KAgPtF6 [P312] ((0001) plane strained biaxially by -2%) was studied in DFT (PBEsol), where its reflectance R at λ = 589 nm equals 12.61 %, its index of refraction at 589 nm equals 1.774, its extinction coefficient k at 589 nm equals 0.652, its index of refraction at 193 nm equals 2.173 and its extinction coefficient k at 193 nm equals 0.064. RbCuWO4 [I-4] ((001) plane strained biaxially by +1.5%) was studied in HSE06 hybrid DFT, where its length of lattice vector a equals 6.004 Å, its c lattice constant equals 7.765 Å, its calculated density equals 4.708 g/cm3, its average nearest-neighbour interatomic distance equals 2.006 Å, its min. Rb–1NN distance equals 3.065 Å and its distance from rubidium to the furthest atom in its first coordination sphere equals 3.203 Å. Within DFT (PBEsol), Ge2BiSbTe6 [Cm] is found to have a length of lattice vector a of 23.28 Å, a unit-cell parameter b of 4.147 Å, a c lattice constant of 6.067 Å, a calculated density of 7.041 g/cm3, an average nearest-neighbour interatomic distance of 2.933 Å and a β (conventional cell) of 90.01 deg. Experimentally, C6H13ClN2 (Cmc21) has a volume of 8.37 Å³/atom (120 K, diffraction). C6H13ClN2 [Cmc21] was studied in MACE-MPA-0+D3(BJ) (machine-learned potential), where its volume per atom equals 9 Å³ per atom. MnAg2Sn [Fm-3m] was studied in PET-OMat-S (machine-learned potential), where its C11 equals 72.25 GPa, its C12 equals 88.69 GPa and its C44 equals 36.05 GPa. Within PET-MAD-S 1.6 (machine-learned potential), BeMg2Te2Se [Cm] is found to have a VRH shear modulus G of 17.54 GPa, a Hill Young's modulus EH of 46.22 GPa, a Poisson's ratio (Voigt–Reuss–Hill average) of 0.318, a longitudinal sound velocity vl (polycrystalline) of 4.086 km s⁻¹, a transverse sound velocity vt of the polycrystalline aggregate of 2.111 km s⁻¹ and a Debye temperature from elastic constants of 232.9 K. Within SCAN, NbPt [P2/m] is found to have a ΔEf of -0.9 eV/atom. Within PET-OMat-S (machine-learned potential), Co3Ga2Sn2 [R-3m] is found to have a C44 of 51.92 GPa, a Poisson's ratio (Voigt–Reuss–Hill average) of 0.326, a longitudinal sound velocity vl (polycrystalline) of 4.685 km s⁻¹, a transverse sound velocity vt of the polycrystalline aggregate of 2.380 km s⁻¹ and a Debye temperature from elastic constants of 320.4 K. Within TPSS, Y5AgIn4 [P4/mmm] is found to have a DOS near EF (about ±0.2 eV) of 0.731 states/eV per atom. Within DFT-LDA, FeGa6Ge2 [P-62m] (lattice fixed to that of FeAl6Ge2) is found to have a DOS near EF (about ±0.2 eV) of 0.327 states/eV per atom. Within HSE06 hybrid DFT, Al2TeO6 [P-31m] is found to have a volume per atom of 9 Å³ per atom. Within optB88-vdW, Mg2AgCl5 [Cmcm] (remark: doubtful: it includes the strain energy of another functional's geometry) is found to have a ΔEf of -1.7 eV/atom. Within OFR2, Cu3Sn2Sb [P4/mmm] (remark: doubtful) is found to have a DOS near EF (about ±0.2 eV) of 0.403 states/eV per atom. Within r2SCAN meta-GGA, Fe3CoPdIr [P3m1] is found to have a net spin moment of 2.0 μ_B/atom. In the lab, PtLi (P-6m2) shows a volume of 13.62 Å³/atom (diffraction). PtLi [Pmmn] was studied in DFT-LDA, where its volume per atom equals 14 Å³ per atom. Within r2SCAN+D3(BJ), alpha-krypton(II) fluoride is found to have a conduction-band effective mass of 1.12 m0. LaPtAuPb2 [P4/nmm] was studied in MS-PBEl, where its volume per atom equals 25 Å³ per atom. C6H4Br2O2Se [Pc] (at 1.5 GPa) was studied in rVV10 (remark: doubtful), where its reciprocal of the direction-averaged inverse hole effective mass equals 3.967 m0. SrCaSc4O8 [Amm2] was studied in SevenNet-l3i5 (machine-learned potential), where its volume per atom equals 13 Å³ per atom. Within BEEF-vdW, Ba6Ni5O15 [R32] (P = 6 GPa) is found to have a volume per atom of 14 Å³ per atom. Within DFT (PBEsol), EuMg2AgSi [I4mm] is found to have a ΔEf of -0.4 eV/atom. Sb2AsTe2 [C2/m] was studied in r2SCAN+D3(BJ), where its volume per atom equals 30 Å³ per atom. Experiment gives SrTiO3 (I4/mcm) at ambient pressure an electron mass of 1.5 m_e (single crystal, quantum oscillations). tetragonal strontium titanium oxide [I4/mcm] (P = 3 GPa) was studied in HSE06 hybrid DFT, where its conduction-band effective mass equals 0.57 m0. bismuth disulfide [C2/m] (P = 1 GPa) was studied in r2SCAN meta-GGA, where its reciprocal of the direction-averaged inverse hole effective mass equals 0.324 m0. A sheet of InSiTe3 (-1.5% biaxial strain in its plane) was studied in HSEsol, where its ionization potential equals 5.6 eV. Within rMS-RPBEl, MnCoGa [I4mm] is found to have a net spin moment of 1.7 μ_B/atom. Within SevenNet-0 (machine-learned potential), Rh3Ag2In [P4/mmm] is found to have a lowest zone-center optical phonon frequency (negative if imaginary) of 89.19 cm-1. Li4SrAs2 [R-3m] was studied in PET-MAD-S 1.6 (machine-learned potential), where its C44 equals 25.75 GPa, its Poisson's ratio (Voigt–Reuss–Hill average) equals 0.165, its longitudinal sound velocity vl (polycrystalline) equals 5.048 km s⁻¹, its transverse sound velocity vt of the polycrystalline aggregate equals 3.198 km s⁻¹ and its Debye temperature from elastic constants equals 391.2 K. Within DFT (PBEsol), a sheet of Sn2SSe is found to have a reciprocal of the direction-averaged inverse hole effective mass of 0.142 m0. Within DFT (PBEsol), NiAl4 [P3121] is found to have a DOS near EF (about ±0.4 eV) of 0.359 states/eV per atom. Hf5RhRu4 [P4/mmm] was studied in MACE-MPA-0 (machine-learned potential), where its C44 equals 67.16 GPa, its Poisson's ratio (Voigt–Reuss–Hill average) equals 0.325, its longitudinal sound velocity vl (polycrystalline) equals 4.573 km s⁻¹, its transverse sound velocity vt of the polycrystalline aggregate equals 2.330 km s⁻¹ and its Debye temperature from elastic constants equals 301.4 K. Within LAK, MoRuCo [Amm2] is found to have a DOS near EF (about ±0.2 eV) of 0.858 states/eV per atom.